Simulation summary

| crystal | space group | case | theory | result | expt. |
|---|---|---|---|---|---|
| CaCdF4 | P4/mmm, tetragonal | (100)-plane biaxial strain: +0.8% | PET-OMAD-S+D3(BJ) (machine-learned potential) | lowest optical phonon at the zone centre (negative if imaginary) 112.9 cm⁻¹ | - |
| lanthanum yttrium oxide | P3m1, trigonal | P = 10 GPa | PET-OMat-S (machine-learned potential) | lowest optical phonon at the zone centre (negative if imaginary) 129.0 cm⁻¹ | - |
| molybdenum sulfide selenide | P-3m1, trigonal | - | PBE+D3(BJ) | lowest optical phonon at the zone centre (negative if imaginary) 32.33 cm⁻¹; mean electronic relative permittivity 13.63; long-wavelength refractive index (mean over directions) 3.693 | - |
| Pb2NbZrO6 | P4/mmm, tetragonal | - | MACE-MPA-0 (machine-learned potential) | lowest optical phonon at the zone centre (negative if imaginary) -123.3 cm⁻¹ | - |
| tantalum pentoxide | I4/mmm, tetragonal | - | LDA | lowest optical phonon at the zone centre (negative if imaginary) -180.4 cm⁻¹; mean electronic relative permittivity 4.212; long-wavelength refractive index (mean over directions) 2.052 | Ta2O5 (phase not stated): electronic permittivity = 4.8, refractive index = 2.24 (single crystal, at 514.5 nm) |
| cristobalite-like boron phosphate | - | (001)-plane biaxial strain: -1.6% | GGA-PBEsol | lowest optical phonon at the zone centre (negative if imaginary) 231.7 cm⁻¹; mean electronic relative permittivity 2.666; long-wavelength refractive index (mean over directions) 1.633; birefringence (extraordinary less ordinary index) 0.015 | unstrained BPO4 (I-4): size of the birefringence = 0.0056 (at 589 nm); unstrained BPO4 (high-cristobalite type, I-4): refractive index = 1.597 (at 589 nm, mean index); unstrained BPO4 (tetragonal I-4): electronic permittivity = 2.7 (single crystal, in the basal plane, 300 K, FTIR reflectivity) |
| Sc2GaN3 | Immm, orthorhombic | +2.4% [100] uniaxial strain | GGA-PBEsol | lowest optical phonon at the zone centre (negative if imaginary) 113.7 cm⁻¹ | - |
| tetragonal PbTiO3 | P4mm | +3% biaxial strain in the (001) plane, other dimensions held | GGA-PBEsol | lowest optical phonon at the zone centre (negative if imaginary) 71.69 cm⁻¹; mean electronic relative permittivity 6.932; long-wavelength refractive index (mean over directions) 2.633; birefringence (extraordinary less ordinary index) -0.101 | unstrained PbTiO3 (P4mm): electronic permittivity = 6.25; unstrained PbTiO3 (tetragonal, P4mm): refractive index = 2.75 (at 589 nm) |
| RuNi | P4/mmm, tetragonal | - | GGA-PBE | lowest optical phonon at the zone centre (negative if imaginary) 177.1 cm⁻¹ | - |
| NbWNiSi6 | I4mm, tetragonal | - | PET-OMat-S (machine-learned potential) | lowest optical phonon at the zone centre (negative if imaginary) 72.24 cm⁻¹ | - |
| SnPtS4 | P3m1 | - | PET-OMat-S+D3(BJ) (machine-learned potential) | lowest optical phonon at the zone centre (negative if imaginary) 32.59 cm⁻¹ | - |
| MnCo3 | Cmmm, orthorhombic | - | MEAM (force field) | lowest optical phonon at the zone centre (negative if imaginary) 41.39 cm⁻¹ | - |
| InGa2AlS6 | R3, rhombohedral | - | MACE-MPA-0 (machine-learned potential) | lowest optical phonon at the zone centre (negative if imaginary) 62.66 cm⁻¹ | - |
| tetragonal YOCl | P4/nmm | +4.5% biaxial strain in the (110) plane | GGA-PBE | lowest optical phonon at the zone centre (negative if imaginary) 36.21 cm⁻¹; mean electronic relative permittivity 4.102; long-wavelength refractive index (mean over directions) 2.025 | - |
| CsRbO | F-43m | -1% biaxial strain in the (001) plane | GGA-PBEsol | lowest optical phonon at the zone centre (negative if imaginary) 97.74 cm⁻¹; mean electronic relative permittivity 4.090 | - |
| tin dioxide | P4_2/nmc, tetragonal | P = 2 GPa | rigid-ion Morse (force field) | lowest optical phonon at the zone centre (negative if imaginary) 40.06 cm⁻¹ | - |
| SnSi3 | P-4m2 | - | GGA-PBEsol | lowest optical phonon at the zone centre (negative if imaginary) 88.19 cm⁻¹ | - |
| ZrN | P63/mmc | -1.5% biaxial strain in the (11-20) plane | LDA | lowest optical phonon at the zone centre (negative if imaginary) 191.8 cm⁻¹ | - |
| Ca3CdF8 | Pm-3m, cubic | - | GGA-PBE | lowest optical phonon at the zone centre (negative if imaginary) 44.62 cm⁻¹; mean electronic relative permittivity 2.374; long-wavelength refractive index (mean over directions) 1.541; birefringence (extraordinary less ordinary index) 0.000 | - |
| MgCdZnO3 | P3m1, trigonal | +4.5% axial strain along [0001] at fixed cross-section | PET-OMAD-S (machine-learned potential) | lowest optical phonon at the zone centre (negative if imaginary) 64.49 cm⁻¹ | - |
| Ge2Si | I-4m2, tetragonal | biaxially strained by +2% in the (110) plane, cell otherwise fixed | PET-MAD-S 1.6 (machine-learned potential) | lowest optical phonon at the zone centre (negative if imaginary) 86.67 cm⁻¹ | - |
| boron antimonide | - | free-standing 2D crystal | GGA-PBE | lowest optical phonon at the zone centre (negative if imaginary) 83.66 cm⁻¹ | - |
| cubic BaSnO3 | Pm-3m | +1.5% uniaxial strain along [110], other dimensions held | PET-OMat-S (machine-learned potential) | lowest optical phonon at the zone centre (negative if imaginary) 107.4 cm⁻¹ | - |
| ScMgGe | P6_3/mmc, hexagonal | - | PET-OMAD-S (machine-learned potential) | lowest optical phonon at the zone centre (negative if imaginary) 81.39 cm⁻¹ | - |
| ZrPdS4 | P2/m, monoclinic | - | vdW-DF-C09 | lowest optical phonon at the zone centre (negative if imaginary) -97.10 cm⁻¹ | - |
| ordered IrGe0.25Si0.75 | R3, rhombohedral | - | PET-OMat-S (machine-learned potential) | lowest optical phonon at the zone centre (negative if imaginary) 95.63 cm⁻¹ | - |
| NiSi2 | Fm-3m | +3% uniaxial strain along [001] | GFN1-xTB (tight binding) | lowest optical phonon at the zone centre (negative if imaginary) 149.1 cm⁻¹ | - |
| Fe2Co3Pt3 | P4mm, tetragonal | - | EAM (force field) | lowest optical phonon at the zone centre (negative if imaginary) 94.45 cm⁻¹ | - |
| Cd2GaIn3O8 | R-3m | - | MACE-MPA-0 (machine-learned potential) | lowest optical phonon at the zone centre (negative if imaginary) 82.57 cm⁻¹ | - |
| K2NiF4-type barium orthostannate | - | biaxially strained by +3% in the (001) plane, cell otherwise fixed | rigid-ion Morse (force field) | lowest optical phonon at the zone centre (negative if imaginary) 80.24 cm⁻¹ | - |
| IrCo2Si6 | Immm | - | PET-OMat-S (machine-learned potential) | lowest optical phonon at the zone centre (negative if imaginary) 109.0 cm⁻¹ | - |
| GeHf5N8 | I-4 | - | LDA | lowest optical phonon at the zone centre (negative if imaginary) -61.29 cm⁻¹; mean electronic relative permittivity 8.718; long-wavelength refractive index (mean over directions) 2.953 | - |